| Compound | Symmetry | Case | Theory | Calculated band gap [eV] | lab value |
|---|---|---|---|---|---|
| SrCaAu₂Zn | Imm2 | - | MS-PBEl | 0.00 | - |
| Ge₂C₃ | C2/m | using the Si₂C₃ cell parameters | LC-ωPBE | 6.76 | - |
| NaAgF₂ | P2₁/m | +2% [100] uniaxial strain, lateral dimensions fixed | evGW@r²SCAN | 4.38 | - |
| ordered In₂Se₂.₅S₀.₅ | Cm | ε_[010] = -2.4%, uniaxial | HSE06+D3(BJ) | 1.14 | - |
| CaAs₂S₄ | R3̄m | - | HSE06+D3(BJ) | 1.72 | - |
| Ba₂AlAsO₆ | Fm3̄m | - | HSE06 | 2.21 | - |
| Ca₃InAsO₃ | P6₃/mmc | - | r²SCAN | 0.52 | - |
| Ta₂MoN₃ | R32 | - | r²SCAN | 0.00 | - |
| C₃Si₅Ge₈ | R3m | - | r²SCAN+rVV10 | 0.00 | - |
| AgSi | P2₁/m | - | HSE06 | 0.00 | - |
| HfTi₂Sn | Pmmm | - | HSE06 | 0.00 | - |
| Al2S2IBr | P1 | - | r²SCAN+D3(BJ) | 2.29 | - |
| CdAl2Se4 | P-42m | on the lattice of CuAl2Se4 | r²SCAN | 2.59 | unstrained CdAl2Se4 (I-4): band gap 3.08 eV (13 K, optical energy gap) |
| CoInSi | P2₁/m | - | HSE06 | 0.00 | - |
| TaSi5C6 | P3m1 | - | LDA | 0.00 | - |
| NiPt₅Cu₄Ga₂ | C2/m | - | SOGGA | 0.00 | - |